## Ti₅C₄O (space group Immm), (010) surface plane, t_film = 8.5 Å
HSE06 results
density of states within about 0.2 eV of the Fermi energy: 0.145 states/eV per atom

## V₅Cr₄Ni (space group P4/mmm), (110) surface plane, t_film = 4.1 Å
r2SCAN results
density of states within about 0.2 eV of the Fermi energy: 1.383 states/eV per atom

## FeGa₃ (space group P4₂/mnm), Co_{Fe} defect, substituted fraction x = 1/8
AM05 results
remark: doubtful: the moment doesn't fit the electron count, so bands are partly filled on this k-mesh
net μ_spin per cell: 0.852 μB
highest spin magnetic moment among all atomic sites: 0.318 μB

## Pt₄Si (space group P4/nmm), (100) surface plane, t_film = 3.9 Å
r²SCAN+D3(BJ) results
calculated energy band gap: 0.00 eV

## AgCu2, (11-20) film, about 8 Å thick ({211} on the underlying cubic axes), with Pt for the outermost Ag
HISS results
remark: doubtful
electron work function: 4.67 eV

## LaRuPdSi₂ (space group I4̄m2), (100) surface plane, t_film = 10.3 Å
HSE06 results
calculated energy band gap: 0.00 eV

## Sr₅Cu₃ (space group Fmmm), neutral v_{Cu} defect (8-fold site), supercell size: 32 atoms
SOGGA11 results
density of states within about 0.4 eV of the Fermi energy: 0.805 states/eV per atom

## Ga₂Al₃N₅ (space group I4/mmm)
HSE06 results
calculated energy band gap: 3.45 eV
expt.: Ga2Al3N5 (alloy, P63mc): band gap 5.0 eV (film, 10 K, band-edge photoluminescence peak)